Computed values

1. Cs$_2$O in No. 58: r2SCAN volume 33 A^3/atom; vs measured: Cs2O (R-3m): volume 33.10 Å³/atom (diffraction)